Computed values

compound & space group & case & theory & remark & result & expt. \\
\hline
ZnSe, doped with 10^19.5 cm⁻³ Li, grown at 800 °C with anion share 1 & - & - & our DFT code (r2SCAN) & in holes, at the solubility limit & base-10 logarithm of the doping limit per cm³ 19.89 & - \\
PdTl$_2$ (101) & No. 140 & - & r2SCAN+rVV10 & - & surface energy σ 0.8 J/m2 & - \\
ThZrN$_2$ & No. 166 & - & r2SCAN & - & total magnetic moment per atom 0.0 μ_B/atom & - \\
LaSb$_2$ (lanthanum diantimonide) & No. 139 & (112) surface plane & r2SCAN+rVV10 & - & WF 3.5 eV & - \\
LiBa2IrP & P63/mmc & - & PBE & - & maximum on-site magnetic moment 0.61 μ_B; net magnetization 0.08 T; abs((N_↑ − N_↓)/(N_↑ + N_↓)) at E$_F$ 92 %; energy of the lowest non-ferromagnetic order relative to the ferromagnetic state 13 meV per magnetic atom & - \\
Pb$_4$PtZr$_3$O$_{12}$ & No. 161 & K replacing Pb (K$_\text{Pb}$) & r2SCAN & - & FWHM of the defect emission band at 300 K 0.50 eV; defect electron-phonon coupling strength (Huang-Rhys S) 8.2 & - \\
Ca$_3$Sb$_2$ (calcium antimonide) & No. 62 & - & r2SCAN & - & total magnetic moment per atom 0.0 μ_B/atom & - \\
CsYRu$_4$As$_4$ (001) & No. 123 & - & PBE & - & surface energy σ 0.2 J/m2 & - \\
650 °C-grown GaAs + 40% AlAs alloy (anion share 0.3, Mg dopant at 10^19 atoms/cm³) & - & - & VASP (PBEsol) & - & log₁₀ of the free-hole density n$_h$ in cm⁻³ 19.00; acceptor ionisation energy 0.0352 eV; compensating charge density (log10 of the value in cm⁻³) 15.57; μ − μ$_{sat}$ 0.0917 eV & - \\
Si2ON2 & Cmc21 & - & r2SCAN & - & area-averaged γ of the equilibrium crystal shape (ECS) 2.32 J/m2 & - \\
Zn$_4$SiTe$_6$ & No. 21 & H interstitial defect (H$_\text{i}$) & r2SCAN+rVV10, against HSE06's band edges & - & position of the defect's donor level below E$_{CBM}$ 0.94 eV; acceptor level position above E$_v$ 0.90 eV; depth ΔE of the deepest defect level from the closer of E$_c$ and E$_v$ 0.90 eV & - \\
Na2SiTeO6 & P-1 & - & r2SCAN & - & V/N 11 Å³ per atom & - \\
Ni$_3$RhGa$_3$Ge (10$\bar{1}$1) & No. 146 & - & r2SCAN & - & E$_{ad}$ (intact CH$_4$, r2SCAN) -0.07 eV & - \\
GaAs doped to 10^20.45 cm⁻³ with zinc and grown at 900 °C with the anion chemical potential a fraction 0.65 of the way from the anion-poor to the anion-rich limit & - & - & HSE (33% exact exchange) defect energies in mass action & - & log₁₀ of the free-hole density n$_h$ in cm⁻³ 20.37; log₁₀ of the solute saturation concentration in cm⁻³ 20.19; μ − μ$_{sat}$ 0.117 eV & - \\
Mg$_{15}$Os$_6$As$_2$H$_{36}$ & No. 44 & - & r2SCAN & - & V/N 10 Å³ per atom & - \\
NaY$_2$Ru (111) & No. 225 & - & r2SCAN+rVV10 & - & surface energy σ 0.8 J/m2 & - \\
Ag$_4$O(SeO$_4$) & No. 82 & - & r2SCAN & - & crystallographic density D$_x$ 6.15 g/cm³; energy above the lowest-energy combination of other phases 39 meV/atom; cohesive energy per atom 3.19 eV/atom & - \\
threefold vacancy beside Ti in HfO2 at Δμ(O) = −2.8 eV & - & - & our DFT code (r2SCAN, Freysoldt) & - & ionic relaxation energy for the first excess electron 1.03 eV; photoionization energy of the first trapped electron 2.87 eV; binding energy 0.436 eV & - \\
Pd$_6$P (001) & No. 139 & - & r2SCAN & - & WF 5.2 eV & - \\
Na$_3$POS$_3$ (sodium trithiophosphate) & No. 36 & - & r2SCAN & - & theoretical minimum direct band gap 3.77 eV & - \\
LiAlS$_2$ (lithium aluminum disulfide) & No. 156 & - & r2SCAN & - & formation energy from the elements -1.3 eV/atom & - \\
rock-salt ScP & Fm-3m & - & r2SCAN+rVV10 & - & V/N 19 Å³ per atom & volume = 18.74 Å³/atom (diffraction) \\
AcTaO4 & Cmc21 & - & r2SCAN+rVV10 & - & formation energy from the elements -3.6 eV/atom & - \\
Cs$_6$Pb$_2$O$_5$ & No. 12 & - & r2SCAN & - & electronic part of the relative permittivity at the r²SCAN level 3.81 & - \\